DFT results

tetragonal Ba₂CaWO₆ (I4/m), (110) biaxial strain, ε = +2.4% by DFT-PBE -> E_strain 12.51 meV per atom, mean in-plane stress σ_∥ (positive = tensile) 5.227 GPa
rock salt YbSe by PET-OMat-S+D3(BJ) (machine-learned potential) -> average volume per atom 21.7 Å³/atom; vs observed: volume 22.67 Å³/atom (diffraction)
trigonal Mo₃TaS₆Se₂ (P3m1), (0001) biaxial strain, ε = -3% by PBE+D3(BJ) -> cell length a 3.123 angstrom, unit-cell edge length c 24.61 angstrom, calculated density 6.541 g/cc, ⟨d_NN⟩ 2.419 angstrom, shortest bond length from Mo to its first coordination sphere 2.382 angstrom, longest Mo bond length in the first coordination shell 2.511 angstrom
monoclinic Ga₂NbSbO₈ (Cm), at the lattice parameters of Al₂NbSbO₈ by DFT-PBEsol (remark: without LO-TO splitting) -> highest optical phonon frequency at Γ 978 cm-1
In₂SeS, two-dimensional structure, uniaxial strain ε_yy = +2%, y in-plane and ⊥ shortest lattice vector by DFT-PBEsol (remark: doubtful) -> directional harmonic mean hole mass ⟨1/m_h*⟩⁻¹ 2.915 m0
tetragonal NbRu by DFT-PBEsol -> Debye temperature Θ_D from the average sound velocity 318.5 K
GeSe, two-dimensional structure, isotropic in-plane strain of -3% by PET-OMat-S (machine-learned potential) (remark: doubtful: it relaxed to a cell whose proportions differ from the given one's by over 8%) -> E_strain 13.55 meV per atom, avg. in-plane σ_2D (tension > 0) -1.864 N/m
WReS3Se (P3m1) by rVV10 -> average volume per atom 19.1 Å³/atom
trigonal ScBN₂ (P3m1), at the lattice parameters of AlBN₂ by DFT-PBE -> static relative permittivity 15.9
trigonal KLiS₂ (P3m1) by PBE+D3 -> m_e* 0.61 m0
monoclinic Cd₂Zr₂P₃Cl₃ (C2/m), uniaxial strain ε = +1% along [001] by PBE+D3(BJ) -> theoretical band-gap energy 0.80 eV
stishovite (SiO₂) by DFT (LDA) -> heat of formation -3.16 eV/atom; vs observed: formation enthalpy -874.4 kJ/mol (stishovite, 298 K)
orthorhombic SnGe₃S₄ (Cmmm) by SevenNet-0 (machine-learned potential) -> lowest ω_opt(Γ) (< 0 if imaginary) -178.9 cm-1
InAl2N3 (P63mc) by PBE+D3(BJ) -> theoretical direct band gap 1.298 eV
hexagonal Y₅Pb₃ (P6₃/mcm) by DFT-PBEsol -> calculated density 7.826 g/cc, ⟨d_NN⟩ 3.106 angstrom, cell length a 8.937 angstrom, unit-cell edge length c 6.541 angstrom, average Pb-site bond length (11 nearest neighbors) 3.353 angstrom
monoclinic Ge₅SnN₈ (Pm), (100) in-plane biaxial strain of +1%, no out-of-plane cell relaxation by DFT-PBEsol -> m_e* 0.18 m0
tetragonal Ba₃Sn₂TiO₉ (P4/mmm) by DFT-PBEsol (remark: doubtful) -> directional harmonic mean hole mass ⟨1/m_h*⟩⁻¹ 1.783 m0
SrPdZnGe2 (I-4m2) by PET-OMat-S (machine-learned potential) -> heat of formation -0.55 eV/atom
Pb3Cl5Br (Cmc21), at 4.5 GPa by DFT-PBEsol (remark: doubtful) -> m_e* 0.58 m0
monoclinic GaAl₂N₃ (Cm), (010) biaxial strain, ε = +0.75% by DFT-PBEsol -> cell length a 11.57 angstrom, unit-cell parameter b 3.122 angstrom, unit-cell edge length c 7.475 angstrom, calculated density 4.217 g/cc, ⟨d_NN⟩ 1.906 angstrom, shortest bond length from Al to its first coordination sphere 1.895 angstrom
delta-TiN by DFT-PBE (remark: without LO-TO splitting) -> highest optical phonon frequency at Γ 507 cm-1
TiTaCN (R3m) by PET-OMAD-S (machine-learned potential) -> heat of formation -1.27 eV/atom
Ti2S3Se (P3m1) by DFT (LDA) -> heat of formation -1.55 eV/atom
orthorhombic CoNiGeSi (Pmmm) by DFT (LDA) (remark: doubtful: it includes the strain energy of another functional's geometry) -> heat of formation -0.27 eV/atom
cubic Pb₂SrIrO₆ (Fm3̄m) by DFT-r2SCAN (remark: doubtful: it includes the strain energy of another functional's geometry) -> heat of formation -1.33 eV/atom
trigonal MnFe₂ (P3̄m1), (0001) biaxial strain, ε = +1.5% by DFT-PBE -> cell length a 4.072 angstrom, unit-cell edge length c 2.407 angstrom, calculated density 8.006 g/cc, ⟨d_NN⟩ 2.407 angstrom, shortest bond length from Mn to its first coordination sphere 2.407 angstrom, longest Mn bond length in the first coordination shell 2.485 angstrom
tetragonal Ag₂Cu₂SeTe (P4mm), at the lattice parameters of Na₂Cu₂SeTe by DFT-r2SCAN -> D(E) averaged from about 0.2 eV below to about 0.2 eV above E_F 0.095 states/eV per atom
rhombohedral ScInGa₂O₆ (R3), (0001) biaxial strain, ε = +1.6% by DFT-PBEsol (remark: doubtful) -> directional harmonic mean hole mass ⟨1/m_h*⟩⁻¹ 2.281 m0
NaCl-type BaS, uniaxial strain ε = +1% along [110] by PW91 -> E_strain 0.546 meV per atom, uniaxial stress (tension positive) 0.552 GPa
tetragonal PbGe₇ (I4̄2m) by MACE-MPA-0 (machine-learned potential) -> C44 37.41 GPa
L10 PtMn by DFT (LDA) (remark: doubtful: the run may have ended in a false, metastable or unconverged electronic or spin state) -> average volume per atom 13.3 Å³/atom; vs observed: volume 13.79 Å³/atom (diffraction)
Sr3HfTi2O9 (P4/mmm), at 16 GPa by SevenNet-0 (machine-learned potential) -> average volume per atom 12.0 Å³/atom